[r2SCAN+rVV10] Rb3SbSe4 in Pnma, no. 62: lattice thermal conductivity in its best direction at 300 K by the Boltzmann equation in r2SCAN = 0.38 W/(m K)
[r2SCAN+rVV10] Mg4CdTe5 in I-4, temperature: 300: lattice thermal conductivity in its best direction at 300 K by the Boltzmann equation in r2SCAN = 5.96 W/(m K), mean lattice thermal conductivity with one isotope of each element at 300 K by the Boltzmann equation in r2SCAN = 5.92 W/(m K), share of the heat-carrying phonons' scattering that is by four-phonon collisions at 300 K by the Boltzmann equation in r2SCAN = 16.0 %, free path beyond which half of the heat is carried at 300 K by the Boltzmann equation in r2SCAN = 198.7 nm, lattice thermal conductivity along a at 300 K by the Boltzmann equation in r2SCAN = 5.96 W/(m K), lattice thermal conductivity along b at 300 K by the Boltzmann equation in r2SCAN = 5.96 W/(m K)
[r²SCAN] BiGa2S4 in P4/nnc: lattice thermal conductivity in its best direction at 300 K by the Boltzmann equation in r2SCAN = 7.28 W/(m K)
[r2SCAN+rVV10] In4SbP3 in P-43m, no. 215: lattice thermal conductivity in its best direction at 300 K by the Boltzmann equation in r2SCAN = 18.62 W/(m K)
[r²SCAN] Mg3ZnO4 in Pm-3m: lattice thermal conductivity in its best direction at 300 K by the Boltzmann equation in r2SCAN = 23.15 W/(m K)
[r2SCAN+rVV10] Hg2SiTe4 in I-4, no. 82: lattice thermal conductivity in its best direction at 300 K by the Boltzmann equation in r2SCAN = 1.30 W/(m K)
[r²SCAN] ordoñezite (ZnSb2O6): lattice thermal conductivity in its best direction at 300 K by the Boltzmann equation in r2SCAN = 19.87 W/(m K)
[r2SCAN+rVV10] Sb2SeBr in R-3m: lattice thermal conductivity in its best direction at 300 K by the Boltzmann equation in r2SCAN = 2.03 W/(m K), rise in the lattice thermal conductivity in r2SCAN with dispersion forces at 300 K with one isotope of each element = 0.41 %
[r2SCAN+rVV10] Al2Ge4O10(O2) in P-1, no. 2: lattice thermal conductivity in its best direction at 300 K by the Boltzmann equation in r2SCAN = 22.38 W/(m K)
[r²SCAN] TiS2 (titanium sulfide) in Pnma, no. 62: lattice thermal conductivity in its best direction at 300 K by the Boltzmann equation in r2SCAN = 5.38 W/(m K)
[r2SCAN+rVV10] Ag2HgGeTe4 in I-42m, no. 121, temperature: 300 (remark: without scattering by electrons): lattice thermal conductivity in its best direction at 300 K by the Boltzmann equation in r2SCAN = 0.54 W/(m K), mean lattice thermal conductivity with one isotope of each element at 300 K by the Boltzmann equation in r2SCAN = 0.54 W/(m K), lattice thermal conductivity along a at 300 K by the Boltzmann equation in r2SCAN = 0.54 W/(m K), lattice thermal conductivity along b at 300 K by the Boltzmann equation in r2SCAN = 0.54 W/(m K), lattice thermal conductivity along c at 300 K by the Boltzmann equation in r2SCAN = 0.51 W/(m K)
[r2SCAN+rVV10] Mg2HgCdS4 (magnesium mercury cadmium sulfide) in I-42m, no. 121: lattice thermal conductivity in its best direction at 300 K by the Boltzmann equation in r2SCAN = 4.33 W/(m K)
[r²SCAN] BiScO4 (bismuth scandium oxide) in P2/c, no. 13: lattice thermal conductivity in its best direction at 300 K by the Boltzmann equation in r2SCAN = 12.43 W/(m K)
[r²SCAN] K2CuP (potassium copper phosphide) in Cmcm, no. 63: lattice thermal conductivity in its best direction at 300 K by the Boltzmann equation in r2SCAN = 2.01 W/(m K)
[r²SCAN] GaAlN2 (gallium aluminum nitride) in Pna2_1, no. 33, temperature: 300: lattice thermal conductivity in its best direction at 300 K by the Boltzmann equation in r2SCAN = 111.11 W/(m K), mean lattice thermal conductivity with one isotope of each element at 300 K by the Boltzmann equation in r2SCAN = 113.11 W/(m K), share of the heat-carrying phonons' scattering that is by four-phonon collisions at 300 K by the Boltzmann equation in r2SCAN = 2.0 %, free path beyond which half of the heat is carried at 300 K by the Boltzmann equation in r2SCAN = 854.9 nm, lattice thermal conductivity along a at 300 K by the Boltzmann equation in r2SCAN = 107.90 W/(m K), lattice thermal conductivity along b at 300 K by the Boltzmann equation in r2SCAN = 107.06 W/(m K)
[r²SCAN] Zn2Si2AsP3 in C2, no. 5: lattice thermal conductivity in its best direction at 300 K by the Boltzmann equation in r2SCAN = 25.03 W/(m K)
[r2SCAN+rVV10] Bi2Te2Se in R-3m, no. 166: lattice thermal conductivity in its best direction at 300 K by the Boltzmann equation in r2SCAN = 2.45 W/(m K)
[r²SCAN] La3SbN2 in P21/m, temperature: 300: lattice thermal conductivity in its best direction at 300 K by the Boltzmann equation in r2SCAN = 4.50 W/(m K), mean lattice thermal conductivity with one isotope of each element at 300 K by the Boltzmann equation in r2SCAN = 2.36 W/(m K), share of the heat-carrying phonons' scattering that is by four-phonon collisions at 300 K by the Boltzmann equation in r2SCAN = 8.4 %, free path beyond which half of the heat is carried at 300 K by the Boltzmann equation in r2SCAN = 7.5 nm, lattice thermal conductivity along a at 300 K by the Boltzmann equation in r2SCAN = 1.15 W/(m K), lattice thermal conductivity along b at 300 K by the Boltzmann equation in r2SCAN = 4.50 W/(m K)
[r²SCAN] Ga2GeO5 in P-1: lattice thermal conductivity in its best direction at 300 K by the Boltzmann equation in r2SCAN = 11.44 W/(m K)
[r²SCAN] CdZn2S3 (cadmium zinc sulfide) in Cc, no. 9: lattice thermal conductivity in its best direction at 300 K by the Boltzmann equation in r2SCAN = 11.21 W/(m K)
[r²SCAN] TiGeO4 in Cmmm, no. 65: lattice thermal conductivity in its best direction at 300 K by the Boltzmann equation in r2SCAN = 27.57 W/(m K)
[r2SCAN+rVV10] NaIn5S8 in F-43m: lattice thermal conductivity in its best direction at 300 K by the Boltzmann equation in r2SCAN = 1.80 W/(m K), share of the lattice thermal conductivity in r2SCAN with dispersion forces at 300 K that is left in grains of 50 nm = 58.7 %
[r²SCAN] rock-salt SrO in Fm-3m: lattice thermal conductivity in its best direction at 300 K by the Boltzmann equation in r2SCAN = 13.44 W/(m K)
[r2SCAN+rVV10] Zn3BeTe4 (zinc beryllium telluride) in P-43m, no. 215: lattice thermal conductivity in its best direction at 300 K by the Boltzmann equation in r2SCAN = 16.42 W/(m K)
[r2SCAN+rVV10] chalcopyrite ZnSnP2 in I-42d, temperature: 300, grain: 1: lattice thermal conductivity in its best direction at 300 K by the Boltzmann equation in r2SCAN = 41.21 W/(m K), mean lattice thermal conductivity with one isotope of each element at 300 K by the Boltzmann equation in r2SCAN = 46.51 W/(m K), share of the heat-carrying phonons' scattering that is by four-phonon collisions at 300 K by the Boltzmann equation in r2SCAN = 15.7 %, free path beyond which half of the heat is carried at 300 K by the Boltzmann equation in r2SCAN = 441.4 nm, lattice thermal conductivity along a at 300 K by the Boltzmann equation in r2SCAN = 39.92 W/(m K), lattice thermal conductivity along b at 300 K by the Boltzmann equation in r2SCAN = 39.92 W/(m K); vs lab value: thermal conductivity 4.2 W/(m K) (polycrystal, 300 K, flash thermal diffusivity)
[r²SCAN] ilmenite-type CaSnO3, temperature: 300: lattice thermal conductivity in its best direction at 300 K by the Boltzmann equation in r2SCAN = 13.82 W/(m K), mean lattice thermal conductivity with one isotope of each element at 300 K by the Boltzmann equation in r2SCAN = 12.57 W/(m K), share of the heat-carrying phonons' scattering that is by four-phonon collisions at 300 K by the Boltzmann equation in r2SCAN = 3.2 %, free path beyond which half of the heat is carried at 300 K by the Boltzmann equation in r2SCAN = 73.9 nm, lattice thermal conductivity along a at 300 K by the Boltzmann equation in r2SCAN = 13.82 W/(m K), lattice thermal conductivity along b at 300 K by the Boltzmann equation in r2SCAN = 13.82 W/(m K); vs lab value: CaSnO3 (Pnma): thermal conductivity 0.0302 W/(cm K) (317.9 K, specimen density 5.08 g/cm3, 0.57% water absorption, second run)
[r²SCAN] BaMg2O3 (barium magnesium oxide) in C2/m, no. 12, temperature: 300: lattice thermal conductivity in its best direction at 300 K by the Boltzmann equation in r2SCAN = 7.17 W/(m K), mean lattice thermal conductivity with one isotope of each element at 300 K by the Boltzmann equation in r2SCAN = 5.32 W/(m K), share of the heat-carrying phonons' scattering that is by four-phonon collisions at 300 K by the Boltzmann equation in r2SCAN = 12.9 %, free path beyond which half of the heat is carried at 300 K by the Boltzmann equation in r2SCAN = 10.7 nm, lattice thermal conductivity along a at 300 K by the Boltzmann equation in r2SCAN = 4.52 W/(m K), lattice thermal conductivity along b at 300 K by the Boltzmann equation in r2SCAN = 7.17 W/(m K)
[r²SCAN] CaAl2O4 (calcium aluminum oxide) in Cmcm, no. 63: lattice thermal conductivity in its best direction at 300 K by the Boltzmann equation in r2SCAN = 7.22 W/(m K)
[r2SCAN+rVV10] 2H-WSe2: lattice thermal conductivity in its best direction at 300 K by the Boltzmann equation in r2SCAN = 57.66 W/(m K)
[r2SCAN+rVV10] Mg2CdO3 in P-3m1: lattice thermal conductivity in its best direction at 300 K by the Boltzmann equation in r2SCAN = 12.65 W/(m K)
[r²SCAN] Sr3Ga2O6 in I4/mmm: lattice thermal conductivity in its best direction at 300 K by the Boltzmann equation in r2SCAN = 6.23 W/(m K)
[r²SCAN] Nd3BiO4Cl4 in Pmm2, no. 25: lattice thermal conductivity in its best direction at 300 K by the Boltzmann equation in r2SCAN = 5.93 W/(m K)